{"formula": "ordered Mg0.25Cd0.5Zn0.25O", "sg": "P3m1, trigonal", "case": "-2.4% biaxial strain in the (10-10) plane", "xc": "PBEsol", "mean atomic volume [Å^3/atom]": 13.7}
{"formula": "In7AlN8", "sg": "P-42m", "xc": "r2SCAN", "mean atomic volume [Å^3/atom]": 14.9}
{"formula": "TeSe", "sg": "P4/mmm", "case": "-0.75% uniaxial strain along [110]", "xc": "PET-OMAD-S (machine-learned potential)", "mean atomic volume [Å^3/atom]": 26.1}
{"formula": "InGa5Sc2N8", "sg": "P-42m", "xc": "PET-OMAD-S (machine-learned potential)", "mean atomic volume [Å^3/atom]": 12.6}
{"formula": "Al3P2As", "sg": "P3m1", "xc": "r2SCAN", "mean atomic volume [Å^3/atom]": 21.3}
{"formula": "Si2CGe", "sg": "P-4m2, tetragonal", "xc": "r2SCAN", "mean atomic volume [Å^3/atom]": 15.1}
{"formula": "La3Ir8Ag", "sg": "R3m", "case": "+1.5% biaxial strain in the (0001) plane", "xc": "PBEsol", "mean atomic volume [Å^3/atom]": 18.5}
{"formula": "ordered Sn0.5Si0.5C", "sg": "P-6m2, hexagonal", "xc": "rev-vdW-DF2", "mean atomic volume [Å^3/atom]": 17.7}
{"formula": "stannite-type CZTSe", "xc": "PBEsol+D3(BJ)", "mean atomic volume [Å^3/atom]": 22.0, "experimental value": "volume = 22.93 Å³/atom (diffraction)"}
{"formula": "tetragonal stannous oxide", "xc": "LDA", "mean atomic volume [Å^3/atom]": 17.0, "experimental value": "volume = 17.48 Å³/atom (diffraction)"}
{"formula": "Ni3Cd3Se4", "sg": "Pm, monoclinic", "xc": "PET-OMat-S (machine-learned potential)", "mean atomic volume [Å^3/atom]": 21.9}
{"formula": "Ge5Si", "sg": "I-4m2", "xc": "r2SCAN", "mean atomic volume [Å^3/atom]": 22.3}
{"formula": "ZrMoN2", "sg": "P-3m1, trigonal", "xc": "PBE", "mean atomic volume [Å^3/atom]": 11.2}
{"formula": "rock-salt GaAs", "sg": "Fm-3m", "xc": "PBE", "mean atomic volume [Å^3/atom]": 19.7, "experimental value": "GaAs (F-43m): volume = 22.59 Å³/atom (diffraction)"}
{"formula": "ordered Mg0.75Zn0.25O", "sg": "Cmmm, orthorhombic", "xc": "PBEsol", "mean atomic volume [Å^3/atom]": 9.7}
{"formula": "Sn2GeSiO8", "sg": "Pm", "case": "+3% biaxial strain in the (001) plane", "xc": "rigid-ion Morse (force field)", "mean atomic volume [Å^3/atom]": 10.7}
{"formula": "Ga5P2Bi3", "sg": "Imm2, orthorhombic", "case": "-3% biaxial strain in the (100) plane", "xc": "PBE", "mean atomic volume [Å^3/atom]": 26.7}
{"formula": "ordered Al0.5In0.5CuO2", "sg": "P2/m, monoclinic", "xc": "MACE-MPA-0 (machine-learned potential)", "mean atomic volume [Å^3/atom]": 12.3}
{"formula": "Au3In2Bi", "sg": "C2/m, monoclinic", "xc": "PBE", "mean atomic volume [Å^3/atom]": 23.6}
{"formula": "Li7Au2N3", "sg": "R-3m, rhombohedral", "xc": "PBE+D3", "mean atomic volume [Å^3/atom]": 11.4}
{"formula": "CoNiIn5Sn", "sg": "P4mm, tetragonal", "case": "at 1.5 GPa", "xc": "SevenNet-0 (machine-learned potential)", "mean atomic volume [Å^3/atom]": 20.8}
{"formula": "Ta4RuS8", "sg": "P-3m1", "case": "-1.5% biaxial strain in the (0001) plane", "xc": "PBE+D3(BJ)", "mean atomic volume [Å^3/atom]": 16.9}
{"formula": "ordered W0.75Mo0.25Si2", "sg": "C2/m, monoclinic", "case": "at 4 GPa", "xc": "PBE", "mean atomic volume [Å^3/atom]": 13.4}
{"formula": "Pb2FeNbO6", "sg": "P4/mmm, tetragonal", "case": "+2% uniaxial strain along [001]", "xc": "SevenNet-0 (machine-learned potential)", "remark": "not the ground state", "mean atomic volume [Å^3/atom]": 13.5}